Calculations on TaNi3 [#225] with DFT-r2SCAN yield a V/N of 12.2 Å3/atom. In experiments on TaNi3 (Pmmn), the volume is 12.34 Å³/atom (diffraction).
Calculations on LuScSi2O7 [#15] (C2 order with 33% unlike pairs) with SevenNet-0 (machine-learned potential) yield a VRH shear modulus G of 64.36 GPa, a modulus of elasticity (Hill average) of 169.1 GPa, a highest zone-center phonon frequency of the computed cell of 1092 cm^-1, an isotropic Poisson ratio (VRH) of 0.314, a v_L (polycrystal) of 7.056 km/s and a transverse wave speed c_T in a polycrystalline solid of 3.674 km/s.
Calculations on Ge3HfO8 [#10] with DFT-r2SCAN yield a length of lattice vector a of 4.510 Å, a lattice parameter b of 2.966 Å, a unit cell dimension c of 9.059 Å, a theoretical density of 7.184 g/cm^3, an average nearest-neighbor distance of 1.909 Å and an angle β between the conventional lattice vectors a and c of 90.35 °.
With DFT-PBE, we obtain for niccolite (nickel monoarsenide) a length of lattice vector a of 3.650 Å, a unit cell dimension c of 5.038 Å, a theoretical density of 7.634 g/cm^3 and an average nearest-neighbor distance of 2.455 Å. Experimentally, NiAs (P63/mmc) has a = 3.61, c = 5.03 Å (NiAs type) and a density of 7.57 g/cm³ (hexagonal).
With DFT (LDA), we obtain for Mg2ZnSe2Te [#71] a V/N of 21.1 Å3/atom.
With DFT-PBEsol, we obtain for HfSiN2O [#8] a theoretical density of 5.867 g/cm^3, an average nearest-neighbor distance of 1.778 Å, a length of lattice vector a of 5.484 Å, a lattice parameter b of 9.834 Å, a unit cell dimension c of 5.335 Å and an angle β between the conventional lattice vectors a and c of 99.57 °.
Calculations on Li2GaAlO4 [C2/m] (-1% biaxial strain in the (001) plane) with SevenNet-l3i5 (machine-learned potential) yield an E(ε) − E(0) of 1.384 meV per atom and a mean in-plane normal stress in the tension-positive convention of -2.580 GPa.
Calculations on ordered InTe0.25Se0.25S0.5 [#156] (+0.5% biaxial strain in the (0001) plane) with PBE+D3(BJ) yield a V/N of 29.6 Å3/atom.
With DFT (LDA), we obtain for SnGeTe4 [Cmc21] (+1.5% biaxial strain in the (010) plane) a V/N of 29.8 Å3/atom.
Calculations on MoReS3Se [#156] (-3% biaxial strain in the (0001) plane) with PBE+D3(BJ) yield a V/N of 16.8 Å3/atom.
Calculations on Gd2Fe14Zn3C2 [#12] with PBE+U yield a net magnetization of 0.61 μB/atom.
Calculations on wurtzite magnesium telluride [#186] (+1.5% biaxial strain in the (10-10) plane) with PET-OMAD-S+D3(BJ) (machine-learned potential) yield a V/N of 32.5 Å3/atom. In the lab, unstrained MgTe (P63mc) shows a volume of 32.42 Å³/atom (diffraction).
Calculations on Cu6SnGe [Pmm2] (+3% uniaxial strain along [001], other dimensions held) with DFT (LDA) yield a density of states N(E) averaged over approximately E_F ± 0.2 eV of 0.290 states/eV per atom.
With DFT-PBEsol, we obtain for Ba2PbTi3O9 [P4/mmm] a formation energy from the elements of -2.94 eV/atom.
With vdW-DF-C09, we obtain for 4H-germanium [#194] a V/N of 23.7 Å3/atom. Experiment gives Ge (Fd-3m) a volume of 22.63 Å³/atom (diffraction).
With Stillinger-Weber (force field), we obtain for ordered Hg0.2Zn0.8S [#119] a C44 of 21.98 GPa, an isotropic Poisson ratio (VRH) of 0.373, a v_L (polycrystal) of 4.535 km/s, a transverse wave speed c_T in a polycrystalline solid of 2.041 km/s and a Debye temperature derived from elastic moduli of 249.2 K.
Calculations on rock-salt potassium fluoride with CHGNet 0.3.0 (machine-learned potential) yield a V/N of 20.5 Å3/atom. Experiment gives it a volume of 19.11 Å³/atom (diffraction).
With SCAN, we obtain for ordered In1.5Ga0.5O3 [#146] (-1.6% biaxial strain in the (0001) plane) (remark: doubtful) a hole effective mass m_h* harmonically averaged over directions of 1.524 m_0.
With DFT-PBE, we obtain for InGa3N2As2 [Pm] (+1% uniaxial strain along [010]) a longest In–neighbour distance in the first coordination sphere of 2.665 Å and an avg. transverse strain ε_T of -0.281 %.
With RPBE, we obtain for Pt2NiCuAl5 [#156] (at 3 GPa) a density of states N(E) averaged over approximately E_F ± 0.2 eV of 0.526 states/eV per atom.
With MACE-MPA-0 (machine-learned potential), we obtain for cubic BaZrO3 [Pm-3m] (+1.2% uniaxial strain along [001]) a V/N of 15.5 Å3/atom. When unstrained BaZrO3 (Pm-3m) is measured, the volume is 14.73 Å³/atom (diffraction).
With rigid-ion Morse (force field), we obtain for ordered ZnSn0.5Si0.5O3 [#146] (-1.2% biaxial strain in the (0001) plane) an E(ε) − E(0) of 4.000 meV per atom and a mean in-plane normal stress in the tension-positive convention of -5.407 GPa.
Calculations on In5AlP5As [#156] (+0.8% uniaxial strain along [1-100]) with PET-OMAD-S (machine-learned potential) yield an E(ε) − E(0) of 0.437 meV per atom and a tension-positive uniaxial stress of 0.684 GPa.
Calculations on CdHgZn2Te4 [R3m] with PET-OMAD-S (machine-learned potential) yield a V/N of 31.2 Å3/atom.
With DFT-r2SCAN, we obtain for TiMo [#166] a theoretical density of 7.397 g/cm^3, an average nearest-neighbor distance of 2.679 Å, a length of lattice vector a of 3.031 Å, a unit cell dimension c of 12.17 Å and a minimum distance from Mo to any other atom of 2.679 Å.
Calculations on SrCaRu2O6 [Imm2] (-1.5% uniaxial strain along [100]) with DFT-r2SCAN yield a V/N of 11.8 Å3/atom.
Calculations on CoAuAl3 [#156] (+2% uniaxial strain along [0001]) with DFT (LDA) yield a length of lattice vector a of 4.072 Å, a unit cell dimension c of 5.177 Å, a theoretical density of 7.523 g/cm^3, an average nearest-neighbor distance of 2.464 Å, a shortest Au nearest-neighbour distance of 2.563 Å and a longest Au–neighbour distance in the first coordination sphere of 2.866 Å.
With DFT-PBE, we obtain for cubic diamond (carbon) a low-frequency dielectric constant of 5.8. Measurements on C (Fd-3m) find a static permittivity of 5.68 (diamond, at 1 GHz).
With rigid-ion Morse (force field), we obtain for orthorhombic strontium zirconium oxide [#62] (+2.25% biaxial strain in the (001) plane) an E(ε) − E(0) of 12.40 meV per atom and a mean in-plane normal stress in the tension-positive convention of 6.169 GPa.
Calculations on anti-rutile dititanium nitride (-1.6% biaxial strain in the (001) plane) with GFN1-xTB (tight binding) yield a V/N of 12.1 Å3/atom. When unstrained Ti2N (P42/mnm) is measured, the volume is 12.37 Å³/atom (diffraction).
With PET-OMAD-S (machine-learned potential), we obtain for CuAl3 [#123] a Debye temperature derived from elastic moduli of 418.4 K.
With DFT-r2SCAN, we obtain for SrCaPbTiO6 [#82] (-1.5% biaxial strain in the (001) plane) an E(ε) − E(0) of 4.869 meV per atom and a mean in-plane normal stress in the tension-positive convention of -4.141 GPa.